* trigonal Hf$_{3}$W$_{3}$Al$_{2}$C$_{4}$ (P$\bar{3}$m1): DFT (PBE) average DOS within approximately ±0.4 eV of the Fermi level 0.366 states/eV per atom
* orthorhombic ZrTa$_{3}$Si$_{2}$ (Pmc2$_{1}$), (001)-plane biaxial strain: -1.5%: optB88-vdW average DOS within approximately ±0.4 eV of the Fermi level 0.592 states/eV per atom
* cubic SnTe$_{2}$ (Fd$\bar{3}$m): DFT (r2SCAN) average DOS within approximately ±0.4 eV of the Fermi level 0.467 states/eV per atom
* TaNbW2S4Se4 (P-6m2), +1.6% biaxial strain in the (0001) plane, other dimensions held: DFT (r2SCAN) average DOS within approximately ±0.4 eV of the Fermi level 0.395 states/eV per atom
* L12 MnPt$_{3}$ (Pm$\bar{3}$m), moments aligned ferromagnetically: DFT (r2SCAN) average DOS within approximately ±0.4 eV of the Fermi level 0.625 states/eV per atom, spin polarisation of the electronic states near the Fermi level 18.80 %, largest on-site spin moment 4.118 μB [lab value: MnPt3 (Pm-3m): ordered moment 3.6 μB (for Mn)]
* orthorhombic InAg$_{3}$O$_{2}$ (Cmce), (100)-plane biaxial strain: -1.5%: MS2 average DOS within approximately ±0.4 eV of the Fermi level 0.112 states/eV per atom
* tetragonal Be$_{12}$Hf (I4/mmm): MS2 average DOS within approximately ±0.4 eV of the Fermi level 0.189 states/eV per atom
* PtNi3SnSi (P3m1): vdW-DF2 average DOS within approximately ±0.4 eV of the Fermi level 0.515 states/eV per atom
* trigonal NbW$_{2}$MoS$_{8}$ (P3m1), (0001)-plane biaxial strain: -1%: DFT-LDA average DOS within approximately ±0.4 eV of the Fermi level 0.198 states/eV per atom
* orthorhombic TaNbW$_{2}$O$_{8}$ (Cmm2), (010)-plane biaxial strain: -2%: DFT (PBEsol) average DOS within approximately ±0.4 eV of the Fermi level 0.350 states/eV per atom, strain energy 20.21 meV per atom, average in-plane stress (tensile positive) -14.60 GPa
* orthorhombic MnCu$_{2}$ (Pnma), under uniaxial strain of +3% in the [100] direction: DFT (PBE) average DOS within approximately ±0.4 eV of the Fermi level 0.649 states/eV per atom, largest on-site spin moment 3.265 μB, strain energy 3.781 meV per atom, longitudinal stress in uniaxial tension (+) or compression (−) 2.704 GPa
* tetragonal Li$_{2}$La$_{2}$Zr$_{3}$Se$_{10}$ (I4/mmm), external pressure of 4 GPa: DFT (PBEsol) (remark: doubtful) average DOS within approximately ±0.4 eV of the Fermi level 0.098 states/eV per atom
* trigonal TaNb$_{3}$S$_{4}$Se$_{4}$ (P3m1), (0001)-plane biaxial strain: +3.6%: rev-vdW-DF2 (remark: doubtful: the average over energy may be far from the value at the Fermi level itself, and can even change the other way) average DOS within approximately ±0.4 eV of the Fermi level 0.692 states/eV per atom
* Ti3AlC2 (P63/mmc): r²SCAN+rVV10 average DOS within approximately ±0.4 eV of the Fermi level 0.291 states/eV per atom
* trigonal TaWAl$_{10}$ (P312), +2.4% strain along [11$\bar{2}$0], no Poisson relaxation: DFT (PBE) (remark: doubtful) average DOS within approximately ±0.4 eV of the Fermi level 0.305 states/eV per atom
* hexagonal La$_{5}$Sn$_{3}$ (P6$_{3}$/mcm): DFT (PBEsol) average DOS within approximately ±0.4 eV of the Fermi level 1.147 states/eV per atom
* Mo3ReS6Se2 (#187): PBE+D3(BJ) average DOS within approximately ±0.4 eV of the Fermi level 0.244 states/eV per atom, spin polarisation of the electronic states near the Fermi level 17.52 %, largest on-site spin moment 0.298 μB
* monoclinic HfW$_{2}$TiO$_{8}$ (P2/m), (001)-plane biaxial strain: -2.4%: DFT (PBEsol) average DOS within approximately ±0.4 eV of the Fermi level 0.485 states/eV per atom, strain energy 10.23 meV per atom, average in-plane stress (tensile positive) -5.874 GPa
* tetragonal Ca$_{3}$MnReSe$_{7}$ (I4mm): revPBE average DOS within approximately ±0.4 eV of the Fermi level 0.472 states/eV per atom, spin polarisation of the electronic states near the Fermi level -1.29 %, largest on-site spin moment 3.824 μB
* hexagonal HfZr$_{3}$N$_{4}$ (P$\bar{6}$m2): PW91 average DOS within approximately ±0.4 eV of the Fermi level 0.273 states/eV per atom
* hexagonal BaSrHg$_{10}$ (P6/mmm), cell parameters taken from BaSrAu$_{10}$: DFT (PBEsol) average DOS within approximately ±0.4 eV of the Fermi level 0.337 states/eV per atom
* trigonal NbSiC$_{2}$ (P3m1), under uniaxial strain of -1.2% in the [0001] direction: MS2 average DOS within approximately ±0.4 eV of the Fermi level 0.205 states/eV per atom
* trigonal Si$_{2}$C (P3m1), external pressure of 4 GPa: DFT (r2SCAN) average DOS within approximately ±0.4 eV of the Fermi level 0.140 states/eV per atom
* Hg4Sn2S4TeSe (Amm2): DFT (PBE) (remark: doubtful) average DOS within approximately ±0.4 eV of the Fermi level 0.282 states/eV per atom
* trigonal ZrTa$_{5}$C$_{6}$ (P$\bar{3}$m1): r²SCAN+SOC average DOS within approximately ±0.4 eV of the Fermi level 0.286 states/eV per atom
* pentlandite Co$_{9}$S$_{8}$, (110)-plane biaxial strain: +1.5%: DFT (PBEsol) average DOS within approximately ±0.4 eV of the Fermi level 0.422 states/eV per atom, strain energy 4.482 meV per atom, average in-plane stress (tensile positive) 3.728 GPa
* monoclinic In$_{6}$PAs$_{2}$Sb$_{3}$ (Cm), (100)-plane biaxial strain: +0.5%: DFT (r2SCAN) average DOS within approximately ±0.4 eV of the Fermi level 0.401 states/eV per atom, strain energy 0.352 meV per atom, average in-plane stress (tensile positive) 0.501 GPa
* orthorhombic TiCoSi (Pnma), cell parameters taken from ScCoSi: DFT (PBE) average DOS within approximately ±0.4 eV of the Fermi level 0.879 states/eV per atom
* tetragonal CuMnSb (I$\bar{4}$m2), under uniaxial strain of -3% in the [100] direction: DFT (PBE) average DOS within approximately ±0.4 eV of the Fermi level 0.327 states/eV per atom, largest on-site spin moment 4.299 μB [lab value: unstrained CuMnSb (cubic half-Heusler, F-43m): ordered moment 3.9 μB (for Mn)]
* cubic Co$_{3}$NiSi$_{8}$ (Pm$\bar{3}$m), under uniaxial strain of +1% in the [110] direction: DFT (PBEsol) average DOS within approximately ±0.4 eV of the Fermi level 0.294 states/eV per atom, strain energy 0.754 meV per atom, longitudinal stress in uniaxial tension (+) or compression (−) 2.018 GPa
* orthorhombic FeCoSi$_{4}$ (Imma): revPBE average DOS within approximately ±0.4 eV of the Fermi level 0.588 states/eV per atom
* rhombohedral Mg$_{2}$LaNi$_{9}$ (R$\bar{3}$m), (0001)-plane biaxial strain: +1%: DFT (PBEsol) average DOS within approximately ±0.4 eV of the Fermi level 1.033 states/eV per atom, spin polarisation of the electronic states near the Fermi level -23.44 %, largest on-site spin moment 0.281 μB, strain energy 1.958 meV per atom, average in-plane stress (tensile positive) 2.600 GPa